{"formula": "BeCdSe2", "sg": "Pmn21", "xc": "HSE06", "calculated E_g [eV]": 2.39}
{"formula": "PdAg2", "sg": "Pnma", "xc": "optB88-vdW", "calculated E_g [eV]": 0.00}
{"formula": "Al2PAs", "sg": "Pca21", "case": "(100) surface, d_slab = 13.6 Å", "xc": "sX-LDA", "calculated E_g [eV]": 1.59}
{"formula": "Mg2HgZn2Se5", "sg": "I-4m2", "case": "(100) surface, 6.2 Å film", "xc": "r2SCAN", "calculated E_g [eV]": 1.77}
{"formula": "RhZn2Ga", "sg": "P21/m", "case": "(010) surface, d_slab = 6.2 Å", "xc": "r2SCAN", "calculated E_g [eV]": 0.00}
{"formula": "NiRhF6", "sg": "P312", "xc": "HSE06", "remark": "doubtful", "calculated E_g [eV]": 1.75}
{"formula": "Mg5Rh6Bi", "case": "(010) slab, thickness ≈ 13 Å, indexed as {110} in the underlying cubic cell, Cd substituted for the outermost Mg", "xc": "r2SCAN", "calculated E_g [eV]": 0.00}
{"formula": "Hf2Zr2VN5", "sg": "C2/m", "case": "(100) surface, d_slab = 13.7 Å", "xc": "PBEsol+DMFT", "calculated E_g [eV]": 0.00}
{"formula": "IrGa2O6", "sg": "Pnnm", "case": "(010) surface, d_slab = 10.3 Å", "xc": "HSE06", "calculated E_g [eV]": 0.00}
{"formula": "LaY2Fe8Ni", "sg": "R3m", "xc": "PBEsol+DMFT", "calculated E_g [eV]": 0.00}
{"formula": "Sc4AuGa3", "sg": "P4/mmm", "case": "(110) surface, d_slab = 4.7 Å", "xc": "r2SCAN", "calculated E_g [eV]": 0.00}
{"formula": "Nb6Mo5Cu", "sg": "Immm", "case": "(001) surface, 20.2 Å film", "xc": "PBEsol", "calculated E_g [eV]": 0.00}
{"formula": "Mg2LaSnGe", "case": "(100) slab, t ≈ 9 Å, outermost Mg atoms replaced with Al", "xc": "HISS", "calculated E_g [eV]": 0.00}
{"formula": "Sr2La2CoTe2O12", "sg": "R-3", "xc": "r2SCAN", "remark": "doubtful: two programs disagree under PBEsol", "calculated E_g [eV]": 1.64}
{"formula": "MnRhPtAl", "sg": "F-43m", "xc": "r2SCAN", "calculated E_g [eV]": 0.00}
{"formula": "SiN2", "sg": "Pa-3", "case": "(001) surface, 6.7 Å film", "xc": "HSEsol", "calculated E_g [eV]": 4.61}
{"formula": "Pb3S2I2", "sg": "C2/m", "case": "(110) surface, d_slab = 12.3 Å", "xc": "HSE06", "calculated E_g [eV]": 2.50}
{"formula": "Mo2S3Te", "sg": "C2/m", "case": "sheet, 3 layers", "xc": "LDA", "calculated E_g [eV]": 0.64}
{"formula": "FePd2Ni6", "sg": "C2/m", "case": "(010) surface, d_slab = 7.1 Å", "xc": "HSE03", "calculated E_g [eV]": 0.00}
{"formula": "In3Ga2Te5", "sg": "I4/mmm", "case": "(110) surface, d_slab = 6.1 Å", "xc": "r2SCAN", "calculated E_g [eV]": 0.00}
{"formula": "TiPd3Zn2", "sg": "P4/mmm", "case": "(101) surface, d_slab = 11.0 Å", "xc": "AM05", "calculated E_g [eV]": 0.00}
{"formula": "CaMg2Cu4", "sg": "I4/mmm", "xc": "LDA", "calculated E_g [eV]": 0.00}
{"formula": "PtNiCu2Al6", "sg": "Cm", "case": "(010) surface, d_slab = 8.3 Å", "xc": "HSE06", "calculated E_g [eV]": 0.00}
{"formula": "cubic perovskite CsCdCl3", "xc": "HSE06@PBE", "calculated E_g [eV]": 2.99, "lab value": "CsCdCl3 (P63/mmc): optical gap 4.75 eV (optical absorption)"}